| Formula | Symmetry | Case | Method | Remark | Result | measured |
|---|---|---|---|---|---|---|
| TaGa2 | P4/mmm | - | HSE | doubtful: it includes the strain energy of another functional's geometry | formation energy -0.10 eV per atom | - |
| TlHSe | P$\bar{1}$, No. 2 | - | RS-DDH | - | calculated smallest direct gap 1.438 eV | - |
| CuGaBr4 | I-4 | - | GGA-PBEsol | - | electron effective mass 0.38 m_e | - |
| GaAl$_{2}$N$_{3}$ | Imm2, No. 44 | - | HSE | - | calculated energy band gap 4.53 eV | GaAl2N3 (alloy, P63mc): band gap = 4.87 eV (film, optical transmittance and reflectance) |
| BaRaPdO$_{3}$ | C2/c, No. 15 | - | r²SCAN | - | average distance between Ra and its 7 nearest neighbours 2.816 Å; average distance between Ba and its 7 nearest neighbours 2.802 Å | - |
| Ga$_{4}$N$_{3}$P | Cm, No. 8 | - | GGA-PBEsol | - | formation energy -0.35 eV per atom | - |
| ferroelectric orthorhombic hafnia | - | -2% biaxial strain in the (100) plane | GGA-PBEsol | - | energy difference ΔE with respect to the unstrained lattice 11.59 meV atom⁻¹; average of the two in-plane principal stresses (tension taken as positive) -8.354 GPa | - |
| TiRu$_{2}$RhAl$_{2}$ | Cmmm, No. 65 | - | HSE | - | formation energy -1.10 eV per atom | - |
| Sn$_{5}$PbC$_{4}$Ge$_{2}$ | P1, No. 1 | - | PET-MAD-S 1.6 (machine-learned potential) | - | G$_{Hill}$ 49.86 GPa; Hill Young's modulus E$_{H}$ 125.8 GPa; highest Γ-point phonon frequency of the simulation cell 575.1 cm-1; excess enthalpy over a mechanical mixture of Imm2 Pb$_{3}$C$_{2}$Ge and Imm2 Sn$_{3}$C$_{2}$Ge 5.565 meV atom⁻¹; ν (Hill average) 0.261; v$_{L}$ (polycrystal) 4.736 km s⁻¹ | - |
| LiAsSe$_{2}$ | R3m, No. 160 | - | LAK | - | volume per atom 22.7 A^3/atom | LiAsSe2 (Cc): volume = 21.74 Å³/atom (100 K, diffraction) |
| 4H-silver | - | +2.4% uniaxial strain along [11-20], other dimensions held | GFN1-xTB (tight binding) | - | lowest optical phonon frequency at Γ (imaginary shown as negative) 44.63 cm-1 | - |
| Cs$_{2}$NaInBr$_{3}$Cl$_{3}$ | Fmm2, No. 42 | - | r2SCAN+D3(BJ) | - | electron effective mass 0.40 m_e | - |
| MoW5Pt2 | C2/m | - | HSEsol | - | volume per atom 15.3 A^3/atom | - |
| SrCa$_{2}$Se$_{3}$ | Immm, No. 71 | - | HSE | - | calculated energy band gap 3.02 eV | - |
| ScAgGa | P$\bar{6}$m2, No. 187 | -0.75% uniaxial strain along [1-100] | mBEEF | - | volume per atom 18.6 A^3/atom | - |
| NbV3O10 | P1 | - | HSE03 | - | electron effective mass 0.98 m_e | - |
| NbAu$_{2}$ | Immm, No. 71 | - | SCAN | - | volume per atom 17.0 A^3/atom | NbAu2 (P6/mmm): volume = 16.69 Å³/atom (diffraction) |
| NiAl (nickel monoaluminide) | P6/mmm, No. 191 | - | r2SCAN-L | - | volume per atom 13.8 A^3/atom | NiAl (Pm-3m): volume = 11.96 Å³/atom (diffraction) |
| NaHCl$_{2}$ | Pnnm, No. 58 | - | SevenNet-l3i5 (machine-learned potential) | - | volume per atom 21.4 A^3/atom | - |
| SrZnNBr | R-3m | - | r²SCAN | - | volume per atom 18.9 A^3/atom | - |
| Ti$_{2}$TaSn | Fm$\bar{3}$m, No. 225 | - | MACE-MPA-0 (machine-learned potential) | - | bulk elastic modulus 152 GPa | - |
| Ba$_{2}$TlTaO$_{6}$ | Fm$\bar{3}$m, No. 225 | +1.6% uniaxial strain along [001] | r2SCANh | - | calculated smallest direct gap 3.949 eV; energy difference ΔE with respect to the unstrained lattice 1.871 meV atom⁻¹; σ (uniaxial, tension positive) 2.668 GPa | - |
| MgTaPd$_{6}$ | P4/mmm, No. 123 | - | PET-OMAD-S (machine-learned potential) | - | bulk elastic modulus 173 GPa | - |
| PbZn$_{3}$Hg$_{2}$S$_{5}$Se | Cm, No. 8 | - | GGA-PBEsol | without LO-TO splitting | ω$_{max}$(Γ) 334 cm-1 | - |